* Ga2HgLi2As (space group P3m1, no. 156): r²SCAN+rVV10 density of electronic states g(E) within roughly 0.2 eV on either side of the Fermi level 0.168 states/eV per atom
* Sr2SnNbO6 (space group P4/mmm): SevenNet-0 (machine-learned potential) lowest ω_opt(Γ) (< 0 if imaginary) 36.71 cm-1
* CrNiP (space group P-62m, no. 189): GGA-PBEsol computed band-gap energy 0.0 eV
* Mg3Zn2O5 (space group R-3m), at 8 GPa: PBE+U harmonic average of the effective mass of holes over crystal directions 1.311 m₀
* zinc-blende indium arsenide (space group F-43m, no. 216), (111)-plane biaxial strain: -1.2%: GFN1-xTB (tight binding) mean atomic volume 28 Å³ per atom; vs experiment: unstrained InAs (F-43m): volume = 27.79 Å³/atom (diffraction)
* TiHfCN (space group P4/mmm): SevenNet-l3i5 (machine-learned potential) (remark: without LO-TO splitting) top zone-centre optical mode 592 cm-1
* Cr2BiTlO6 (space group Pmm2, no. 25): TPSS (remark: doubtful: it includes the strain energy of another functional's geometry) E_f -1.5 eV per atom
* MoWSn2Se8 (space group Imm2, no. 44): rev-vdW-DF2 density of electronic states g(E) within roughly 0.4 eV on either side of the Fermi level 0.325 states/eV per atom
* SrBa3O4 (space group Pm-3m, no. 221), under +2.25% shear between [110] and [001]: PBE0@PBE computed direct band gap 4.399 eV
* Hf4CrN5 (space group I4/m): GGA-PBE density of electronic states g(E) within roughly 0.2 eV on either side of the Fermi level 0.376 states/eV per atom, spin polarization near the Fermi level 20.39 %, largest single-site spin moment (m_max) 2.952 μB
* BiCuH4 (space group Cmmm, no. 65), at p = 2 GPa: DFT-LDA mean atomic volume 10 Å³ per atom
* CSi3 (space group P-4m2, no. 115): AM05 density of electronic states g(E) within roughly 0.2 eV on either side of the Fermi level 0.141 states/eV per atom